First-principles data

HSE06 predicts that SrCaZn2Te2O10 (C2) has a volume per atom of 13.4 Å³ per atom. r2SCAN gives Mg2Zn2S3Te (Amm2) (-3.6% uniaxial strain along [010], other dimensions held) (remark: without LO-TO splitting) a highest Γ-point phonon frequency of 410 cm⁻¹. HSE06 gives Ba4MgTe5 (R-3m) (remark: doubtful: it includes the strain energy of another functional's geometry) an enthalpy of formation of -1.78 eV/atom. r2SCAN gives epsilon-Ag3Sn (Pmmn) (remark: doubtful: the k-mesh, or the interpolation on it, may be too coarse) an a-axis lattice constant of 4.821 Å, a lattice constant b of 6.005 Å and a c-axis lattice parameter of 5.203 Å. When Ag3Sn (Pmmn) is measured, a = 2.99, c = 4.81 Å (on the paper's own axes). PBEsol+D3 gives Mg2Si2P3Bi (C2) a directionally averaged hole effective mass (harmonic mean) of 0.253 m_0. MACE-MPA-0 (machine-learned potential) gives Cd3In3P3SeS2 (Cm) an incompressibility of 56 GPa. MACE-MPA-0 (machine-learned potential) gives ZrRu6Si4 (P-6m2) an incompressibility of 229 GPa. r2SCAN predicts that Pt2NiRu5 (I4/mmm) (in the Co2NiRu5 lattice) has an average DOS within approximately ±0.2 eV of the Fermi level of 1.098 states/eV per atom. PET-OMat-S (machine-learned potential) predicts that Mg3ZnS2SeTe (Pm) has an incompressibility of 48 GPa. Stillinger-Weber (force field) predicts that CdZn3S2Se2 (P3m1) has a volume per atom of 22.5 Å³ per atom. PET-MAD-S 1.6 (machine-learned potential) predicts that CsNbCl6 (R-3) (at 2 GPa) has a lowest zone-center optical phonon frequency (negative if imaginary) of 60.80 cm⁻¹. r2SCAN predicts that CaZnSn (P63/mmc) has a volume per atom of 25.1 Å³ per atom. Experimentally, CaZnSn (P63mc) has a volume of 23.86 Å³/atom (diffraction).